First-principles data

compound & space group & system & method & cell volume per atom [Å³/atom] & experimental value \\
\hline
GeO10Zr4 & #139 & at 12 GPa & DFT (PBEsol) & 10.1 & - \\
La2Sb & #139 & +1% biaxial strain in the (001) plane & DFT (PBE) & 33.3 & unstrained La2Sb (I4/mmm): volume 32.32 Å³/atom (diffraction) \\